DFT results

With r²SCAN, we obtain for tetragonal LaRuN2 (space group P4/mmm, #123) a cell volume per atom of 14 Å³/atom.

Calculations on orthorhombic KTa2Se4 (space group Imm2, #44) with r²SCAN yield a cell volume per atom of 26 Å³/atom.

When InF3 (R-3c) is measured, the volume is 15.19 Å³/atom (diffraction). With r²SCAN, we obtain for InF3 (space group R-3c) a cell volume per atom of 15 Å³/atom.

With r²SCAN, we obtain for monoclinic PtSi2As2 (space group P21, #4) a cell volume per atom of 18 Å³/atom.